According to DFT-HSE06, MnCo₄Ge₆ in I4̄2m, tetragonal has a computed band gap of 0.0 eV. At the PBEsol+DMFT level, CdCr₂VO₆ in R3, rhombohedral (+1% [112̄0] uniaxial strain) shows a largest screened d-shell local moment in the paramagnetic phase of 2.912 μ_B and a maximum equal-time d-shell moment of 3.056 μ_B. According to DFT-r2SCAN, Mn₂Pd₄InAs in R3̄m, rhombohedral has a formation energy of -0.5 eV per atom. According to DFT-PBEsol, Pd₃S in Cmcm, orthorhombic has a N(E) within ~0.2 eV of E_F of 0.383 states/eV per atom. At the HSEsol level, Cd₇ZnS₆Se₂ in P3m1, trigonal shows a computed lowest direct bandgap of 1.625 eV. According to DFT-r2SCAN, thortveitite-type Sc₂Ge₂O₇ has a density ρ of 4.175 g cm⁻³, an average nearest-neighbor distance of 1.809 angstrom, a unit-cell parameter a of 6.572 angstrom, a cell parameter along the b axis of 8.731 angstrom, a lattice parameter c of 4.932 angstrom and a β angle of the conventional unit cell of 102.6 deg. At the DFT-r2SCAN level, Sr₃Cd₂SnGe in C2/m, monoclinic shows a formation energy of -0.6 eV per atom. At the DFT-PBEsol level, Ta₄Mn in I4/m, tetragonal shows a lowest optical phonon frequency at Γ (imaginary shown as negative) of 120.9 cm^-1. According to DFT-PBEsol, YCrO3 in Pnma (+0.8% uniaxial strain along [100]) (remark: not the ground state) has a V/N of 11 Å3/atom. At the r2SCAN+D3(BJ) level, CuAsSe₄ in C2/m, monoclinic shows a d_avg (Se site to first-shell neighbours) of 2.564 angstrom. At the MACE-MPA-0+D3(BJ) (machine-learned potential) level, MgCd₄S₃Te₂ in R3m, rhombohedral (uniaxial ε_[0001] = +3%, ε_⊥ = 0) shows an E(ε) − E(0) of 6.058 meV per atom and a uniaxial stress (+ tensile, − compressive) of 2.233 GPa. According to MACE-MPA-0 (machine-learned potential), HfZrPd₁₂In₂ in I4/mmm, tetragonal has an incompressibility of 155 GPa. According to DFT (LDA), MoCuO₄ in Cmmm, orthorhombic (remark: doubtful) has a V/N of 10 Å3/atom. Measurements on MoCuO4 (P-1) find a volume of 12.68 Å³/atom (diffraction). At the DFT-r2SCAN level, Ir5CoAl4 in P4/mmm (+1% biaxial strain in the (001) plane) (remark: doubtful: the run may have ended in a false, metastable or unconverged electronic or spin state) shows a N(E) within ~0.2 eV of E_F of 0.889 states/eV per atom and a max. atomic spin moment m_s of 0.001 μ_B. At the DFT-r2SCAN level, YAlCO in R3̄m, rhombohedral (-1.6% [112̄0] uniaxial strain) shows a hole eff. mass (directional harmonic avg.) of 0.428 m_e, an E(ε) − E(0) of 3.139 meV per atom and a uniaxial stress (+ tensile, − compressive) of -4.544 GPa. According to PET-MAD-S 1.6 (machine-learned potential), Ba₂UP₂O₁₀ in C2/m, monoclinic (+1.5% isotropic strain within the (100) plane) has an E(ε) − E(0) of 1.853 meV per atom and a mean in-plane stress (negative in compression) of 1.233 GPa. At the DFT-r2SCAN level, In₆N₅As in P31m, trigonal (-2.4% [112̄0] uniaxial strain) shows a unit-cell parameter a of 6.365 angstrom, a lattice parameter c of 5.965 angstrom, a density ρ of 6.733 g cm⁻³, an average nearest-neighbor distance of 2.194 angstrom, a minimum distance from As to its nearest neighbors of 2.553 angstrom and a d_max from As to its first coordination shell of 2.603 angstrom. According to DFT (LDA), In₂CuCrS₄ in Amm2, orthorhombic has a V/N of 21 Å3/atom. At the HISS+SOC level, TaS₂ in P4₂/mnm, tetragonal shows a computed band gap of 0.0 eV. At the DFT-PBEsol level, Y2Co6Al3B in P-6m2 (-2% uniaxial strain along [0001]) shows a N(E) within ~0.4 eV of E_F of 0.978 states/eV per atom, a max. atomic spin moment m_s of 0.000 μ_B and a uniaxial stress (+ tensile, − compressive) of -2.616 GPa. At the rev-vdW-DF2 level, VSnSe₄ in C2/m, monoclinic (using the VPtSe₄ cell parameters) shows an average nearest-neighbor distance of 2.513 angstrom and an average nearest-neighbor distance at the 6-coordinate Sn site of 2.685 angstrom. According to DFT-HSE06, Mg₂V₂O₇ in P1̄, triclinic (under biaxial strain of +3% in the (001) plane, other dimensions fixed) has a computed band gap of 4.6 eV. At the DFT-r2SCAN level, Mg₅Zr₄ in I4/mmm, tetragonal (+1% isotropic strain within the (110) plane) shows a lattice strain perpendicular to the (110) planes of -1.037 %. According to BEEF-vdW, CoPt₅ in P4/mmm, tetragonal (remark: doubtful) has a V/N of 15 Å3/atom. According to DFT-PBEsol, CoPd in R3̄m, rhombohedral (at 9 GPa) has a unit-cell parameter a of 2.604 angstrom, a lattice parameter c of 12.52 angstrom, a density ρ of 11.20 g cm⁻³, an average nearest-neighbor distance of 2.572 angstrom, a minimum distance from Pd to its nearest neighbors of 2.572 angstrom and a d_max from Pd to its first coordination shell of 2.604 angstrom. At the M06 level, MgTe in P3̄m1, trigonal shows a computed band gap of 3.5 eV. In the lab, MgTe (phase not stated) shows a band gap of 3.6 eV. At the EAM (force field) level, MgCo₂ in Fd3̄m, cubic shows a lowest optical phonon frequency at Γ (imaginary shown as negative) of 115.2 cm^-1. According to WC, TaCoNi₂Al₄ in P4/mmm, tetragonal has a total magnetic moment per atom of 0.1 μB/atom. At the DFT-PBEsol level, Nb₂MoNi in Fm3̄m, cubic shows a V/N of 15 Å3/atom. According to MACE-MPA-0 (machine-learned potential), VSi4C5 in R3m (remark: without LO-TO splitting) has an ω_max(Γ) of 830 cm^-1. At the DFT-r2SCAN level, CaSr₃Pd in I4mm, tetragonal (using the BaSr₃Pd cell parameters) shows an elastic constant C33 of 17.35 GPa, an elastic constant C44 of 9.19 GPa, a Poisson's ratio (Hill) of 0.189, a longitudinal wave velocity of the polycrystalline aggregate of 2.984 km/s, a S-wave velocity of the polycrystalline material of 1.848 km/s and a Debye temperature Θ_D from the average sound velocity of 167.1 K. At the DFT-PBEsol level, MgZnIn in C2/m, monoclinic shows an average nearest-neighbor distance at the 16-coordinate Mg site of 3.331 angstrom.